First-principles data

GaAlNAs (P2221), +2% biaxial strain in the (010) plane, other dimensions held by PBEsol (remark: doubtful) => phonon-limited resistivity at 300 K 80.1 μΩ cm
C1 V1 W1 (P-3m1, #164) by PBEsol => lowest optical phonon at the zone centre (negative if imaginary) 81.90 cm⁻¹, resistivity from phonons at 300 K (in the basal plane) 12.35 μΩ cm, resistivity from phonons at 300 K (along c) 9.748 μΩ cm, electron-phonon coupling constant λ 0.303, electrons' mean free path at 300 K 8.807 nm
Ba2 Mg1 Se6 Sr1 Zn2 (C2/m, #12) by PBEsol (remark: without LO-TO splitting) => highest zone-center phonon frequency 239 cm-1
Cl1 N3 Sr1 (P21/m, #11) by PBEsol => volume 16.5 Å³/atom
alpha-CuInSe2 by PET-OMat-S (machine-learned potential) (remark: without LO-TO splitting) => highest zone-center phonon frequency 197 cm-1; vs expt.: highest zone-centre phonon = 212 cm⁻¹ (unpolarised far-infrared reflectivity)
B1 Br1 Ge2 O3 (P321, #150) by TPSS => volume 17.1 Å³/atom
3R-NbS2 (R3m, #160), shear strain of +1.5% between the [11-20] and [0001] directions by GFN1-xTB (tight binding) (remark: doubtful: it relaxed to a cell whose proportions differ from the given one's by over 8%) => density of states within about 0.2 eV of the Fermi level 1.402 states/eV per atom, mean Fermi velocity 1.164 10⁵ m/s, energy relative to the unstrained cell -0.210 meV/atom, shear stress -0.243 GPa
In1 O1 Sr3 (Pm-3m, #221) by TM => formation energy -1.34 eV/atom
As3 Ba4 O14 Sb1 (C2/m, #12) by PBEsol => bulk modulus 137 GPa
Y2ScCu (P4mm) by PBEsol => elastic Debye temperature 265.4 K
Cu1 Ir1 Ni1 (I4mm, #107), P = 7.5 GPa by PBEsol => density of states within about 0.2 eV of the Fermi level 1.260 states/eV per atom, mean Fermi velocity 2.713 10⁵ m/s
Ag1 Ba1 Ge1 Zn2 (I4mm, #107) by r2SCAN => resistivity times mean free path, ρλ (along c) 17.76 10⁻¹⁶ Ω m²
Ga2AlSbTe3 (Cm), on the lattice of Ga2AlAsTe3 by PBEsol => calculated band gap 0.15 eV
Mo1 Sn1 W1 (I4/mmm, #139), (001) biaxial strain, ε = +1% by PBEsol (remark: without LO-TO splitting) => highest zone-center phonon frequency 248 cm-1
Ba1 I1 Pt1 Sr1 (P21/m, #11) by PBEsol => volume 33.6 Å³/atom
Hf1 S4 Se2 V2 (P-3m1, #164) by rVV10 => density of states within about 0.2 eV of the Fermi level 0.399 states/eV per atom, spin polarisation near the Fermi level 82.85 %, shear modulus (Hill average) 23.78 GPa, Young's modulus (Hill average) 59.66 GPa, elastic constant C11 118.4 GPa, elastic constant C12 34.74 GPa